Simulation summary

HSE06 predicts that a sulfur dopant on an arsenic site in orthorhombic As2 Ga5 In1 P4 (C222) (1 in 4) has a calculated largest E$_{g}$ near the Fermi energy of 1.544 eV and a calculated E$_{LUMO}$ − E$_{HOMO}$ of 0.000 eV. Experimentally, undoped Ag1.5Cu1.5PS4 (alloy, Pmn21) has a band gap of 2.37 eV (diffuse reflectance). DD-r2SCANH gives a cobalt dopant on a copper site (site 2 of 3) in triclinic Ag3 Cu3 P2 S8 (P1) (1 in 6) a calculated largest E$_{g}$ near the Fermi energy of 1.975 eV, a calculated E$_{LUMO}$ − E$_{HOMO}$ of 1.975 eV, a total spin moment m$_{s}$ of the cell of 2 Bohr magnetons and a maximum local spin moment of 1.865 Bohr magnetons. PBEsol+SOC predicts that tetragonal Al2 Mg1 O4 (I4$_{1}$/amd) has a calculated largest E$_{g}$ near the Fermi energy of 5.302 eV and a calculated E$_{LUMO}$ − E$_{HOMO}$ of 5.302 eV. HSE06 gives triclinic Pt2 S1 Se7 Sn2 (P1) a calculated largest E$_{g}$ near the Fermi energy of 1.072 eV and a calculated E$_{LUMO}$ − E$_{HOMO}$ of 1.072 eV. r²SCAN predicts that the neutral scandium vacancy in orthorhombic Mn1 O8 Sc2 Te1 (Cmmm) (24-atom cell) has a calculated largest E$_{g}$ near the Fermi energy of 0.361 eV and a calculated E$_{LUMO}$ − E$_{HOMO}$ of 0.000 eV. HSE06 predicts that a magnesium dopant on a bismuth site in tetragonal Bi2 O2 Te1 (I4/mmm) (1 in 10) (remark: doubtful: the cell isn't fully relaxed) has a calculated largest E$_{g}$ near the Fermi energy of 0.330 eV and a calculated E$_{LUMO}$ − E$_{HOMO}$ of 0.000 eV. As measured, undoped Si3N4 (γ, spinel, Fd-3m) has a band gap of 5.05 eV. HSE06 gives a rhodium dopant on a silicon site (4-fold site) in cubic Si$_{3}$N$_{4}$ (16.7% Rh) a calculated largest E$_{g}$ near the Fermi energy of 1.972 eV, a calculated E$_{LUMO}$ − E$_{HOMO}$ of 0.000 eV, a total spin moment m$_{s}$ of the cell of 1 Bohr magnetons and a maximum local spin moment of 0.599 Bohr magnetons. r2SCAN+D3(BJ) gives monoclinic O8 Si1 Ti3 (Cm) a calculated largest E$_{g}$ near the Fermi energy of 3.114 eV and a calculated E$_{LUMO}$ − E$_{HOMO}$ of 3.114 eV. HSE06 predicts that the neutral hafnium vacancy (next to 3 S and 3 Se) in a sheet of Hf2 S3 Se1 (36-atom cell) has a calculated largest E$_{g}$ near the Fermi energy of 0.927 eV and a maximum local spin moment of 0.508 Bohr magnetons. v2-sregTM predicts that a neutral Al-on-Ga antisite in GaAlBAs3 (Imm2) (54-atom cell) has a calculated largest E$_{g}$ near the Fermi energy of 0.878 eV and a calculated E$_{LUMO}$ − E$_{HOMO}$ of 0.878 eV. TM predicts that a silicon dopant on a phosphorus site in monoclinic Ca1 O8 P2 Ti1 (C2/m) (1 in 6) has a calculated largest E$_{g}$ near the Fermi energy of 2.105 eV and a calculated E$_{LUMO}$ − E$_{HOMO}$ of 0.613 eV. r²SCAN predicts that a titanium dopant on a gallium site (site 2 of 2) in triclinic Ag2 Cd1 Ga2 S8 Zn3 (P1) (1 in 4) (remark: doubtful) has a calculated largest E$_{g}$ near the Fermi energy of 1.377 eV.